When Pb2Ge2SSe7 [Cm] is calculated with rev-vdW-DF2, the volume is 24.8 Å³ per atom.
We ran PBE+D3(BJ) on WMoS4 [Pm] (+1.5% biaxial strain in the (001) plane) and found that its lowest optical phonon at the zone centre (negative if imaginary) is 144.2 cm⁻¹, its mean electronic relative permittivity is 12.70 and its long-wavelength refractive index (mean over directions) is 3.564.
When Sn9Si3O16 [C222] ((001) in-plane biaxial strain of -1.5%) is calculated with DFT (r2SCAN) (remark: doubtful), the hole mass (harmonic mean over directions) is 1.464 m_e.
When AlCu [P4/mmm] ((110) in-plane biaxial strain of +2%) is calculated with DFT (PBEsol) (remark: without LO-TO splitting), the highest zone-center phonon is 248 cm⁻¹.
Experimentally, MnB4 (C2/m) has a volume of 7.33 Å³/atom (diffraction). When MnB4 [Immm] (NM calculation) is calculated with DFT (PBEsol), the volume is 7.2 Å³ per atom.
We ran DFT (PBE) on Zr5SiN8 [I-4] and found that its electron effective mass is 2.27 electron masses.
When Hf2SnSiO8 [I-4m2] (uniaxial strain ε = +1.2% along [110]) is calculated with DFT (PBE) (remark: doubtful), the hole mass (harmonic mean over directions) is 3.700 m_e.
When MoZrS4 [Cmmm] (pressure: 2 GPa) is calculated with DFT (PBEsol), the theoretical band gap is 0.00 eV.
Experiment gives MgSiO3 (enstatite, Pbca) a formation enthalpy of -1548.9 kJ/mol (298 K). We ran LAK on MgSiO3 [Ibam] (remark: doubtful: it includes the strain energy of another functional's geometry) and found that its formation energy is -3.07 eV per atom.
When VMnP [P4/nmm] ((110) in-plane biaxial strain of +3%) is calculated with MACE-MPA-0 (machine-learned potential), the energy relative to the unstrained cell is 27.16 meV/atom and the mean in-plane stress, positive in tension is 11.51 GPa.
When GeSi4C5 [I-4] is calculated with DFT (LDA), the volume is 10.3 Å³ per atom.
When delta-TiN ((001) in-plane biaxial strain of +1.5%) is calculated with DFT (PBE) (remark: without LO-TO splitting), the highest zone-center phonon is 522 cm⁻¹.
When NaAgNb2O6 [R3] is calculated with WC, the volume is 12.1 Å³ per atom.
When LiCuSi2 [Cmcm] is calculated with MACE-MPA-0 (machine-learned potential), the bulk modulus is 68 GPa.
When Si3Ge5 [P-43m] is calculated with GW (G0W0@PBE), the theoretical band gap is 0.82 eV.
We ran vdW-DF-cx on ZrPCl [P-4m2] and found that its volume is 21.2 Å³ per atom.
We ran RPBE on CoPdSn4 [P4/mmm] and found that its lowest optical phonon at the zone centre (negative if imaginary) is 68.14 cm⁻¹.
When SrSi2 [I4/mmm] is calculated with optB88-vdW, the density of states within about 0.2 eV of the Fermi level is 0.444 states/eV per atom, the mean Fermi velocity is 5.034 10⁵ m/s, the elastic constant C11 is 48.39 GPa, the elastic constant C12 is 19.70 GPa, the elastic constant C13 is -2.02 GPa and the elastic constant C33 is 123.5 GPa.
We ran PET-OMAD-S (machine-learned potential) on TiMoN2 [R-3m] and found that its volume is 9.6 Å³ per atom.
Experimentally, unstrained HfO2 (monoclinic, P21/c) has a band gap of 5.8 eV. When baddeleyite-type HfO2 (uniaxial strain ε = -2% along [001]) is calculated with HSE06@PBE, the theoretical band gap is 6.02 eV.
We ran HSE06@PBE on a two-dimensional (2D) nanosheet of SnBi2Te4 and found that its electron affinity is 4.10 eV.
When MgSb2O6 (P42/mnm) is measured, the volume is 10.97 Å³/atom (diffraction). We ran DFT (r2SCAN) on MgSb2O6 [P-421m] and found that its volume is 11.5 Å³ per atom.
We ran DFT (r2SCAN) on Y3InN4 [R-3m] and found that its formation energy is -1.51 eV per atom.
When YScGaN3 [I4mm] is calculated with optB86b-vdW (remark: doubtful), the electron effective mass is 0.28 electron masses.
When LaGaSe3 [Pm-3m] is calculated with PBE+D3(BJ) (remark: doubtful: it includes the strain energy of another functional's geometry), the energy relative to the R-3c structure is 223.6 meV/atom.
When AgInO [P4/mmm] (pressure: 2.5 GPa) is calculated with DFT (PBEsol), the volume is 16.4 Å³ per atom.
We ran DFT (LDA) on HgZnSeTe [R3m] ((10-10) in-plane biaxial strain of -3%) (remark: without LO-TO splitting) and found that its highest zone-center phonon is 197 cm⁻¹.
We ran DFT (LDA) on Pt2GeSi [P2_1] and found that its mean distance from the Pt site to its 13 nearest neighbours is 2.944 Å.
We ran DFT (r2SCAN) on CoNi4Si10 [I4/m] ((001) in-plane biaxial strain of -1%) (remark: doubtful) and found that its energy relative to the unstrained cell is 1.887 meV/atom.
We ran RPBE on YGaAl2N4 [P-42m] and found that its theoretical band gap is 2.02 eV.
Experiment gives unstrained SiC (4H, P63mc) a static permittivity of 9.76. We ran DFT (LDA) on 4H-SiC ((0001) in-plane biaxial strain of +0.75%) and found that its static dielectric constant is 10.5.
When Hg4SeTe3 [P-43m] (uniaxial strain ε = -3.6% along [111]) is calculated with Stillinger-Weber (force field), the volume is 31.8 Å³ per atom.